Within LDA, Ga2Al3P4As (space group R3m) is found to have a harmonic mean of the directional hole effective masses of 0.298 m0.
B₅AlN₆ (space group P31m) was studied in r2SCAN, where its harmonic mean of the directional hole effective masses equals 0.721 m0.
germanium monosulfide (GeS) (space group Ibam) was studied in rVV10, where its energy relative to the rock-salt phase equals 81.53 meV/atom.
cotunnite-type calcium fluoride (pressure: 2.5 GPa) was studied in LDA, where its calculated E_g (direct) equals 7.790 eV. Measurements on CaF2 (Fm-3m) at ambient pressure find a smallest direct gap of 12.1 eV (far-UV reflectance).
Within PET-MAD-S 1.6 (machine-learned potential), Pb5Ge3Si2 (space group Cm) is found to have a bulk modulus B_0 of 46 GPa.
Within PBEsol, hcp Mg (space group P63/mmc) (-1.5% biaxial strain in the (10-10) plane) is found to have a c-axis lattice parameter of 5.015 angstrom, a density ρ of 1.843 g/cm3, a mean nearest-neighbor separation of 3.104 angstrom, a minimum distance from Mg to its nearest neighbors of 3.104 angstrom, a longest Mg–neighbour distance in the first coordination sphere of 3.194 angstrom and a strain perpendicular to the (101̄0) plane of 0.820 %. Measurements on unstrained Mg (HCP, P63/mmc) find a density of 1.74 g/cm³ (298 K). Measurements on unstrained Mg (hcp, P63/mmc) find a = 3.209, c = 5.211 Å (powder, 300 K, X-ray diffraction).
Mo₄Re (space group C2/m) (+1% biaxial strain parallel to (001), zero out-of-plane strain) was studied in PBE, where its DOS near E_F (about ±0.2 eV) equals 0.837 states/eV per atom.
Within PBE, SnGeSi2O8 (space group C2) (-1.5% biaxial strain in the (001) plane) is found to have a longest O–neighbour distance in the first coordination sphere of 1.757 angstrom and a strain perpendicular to the (001) plane of 0.465 %.
Na₂Cl₃ (space group R3̄c) was studied in PET-OMAD-S (machine-learned potential), where its formation energy per atom equals -1.23 eV atom⁻¹.
Within r2SCAN, Co₅Rh (space group Pmm2) is found to have a magnetic moment of 1.64 μB per atom.
TiSnS₄ (space group P2/m) (lattice fixed to that of HfSnS₄) was studied in r2SCAN+rVV10 (remark: without LO-TO splitting), where its ω_max(Γ) equals 335 cm⁻¹.
Sc2InGaO6 (space group P-6m2) was studied in PBEsol, where its formation energy per atom equals -2.63 eV atom⁻¹.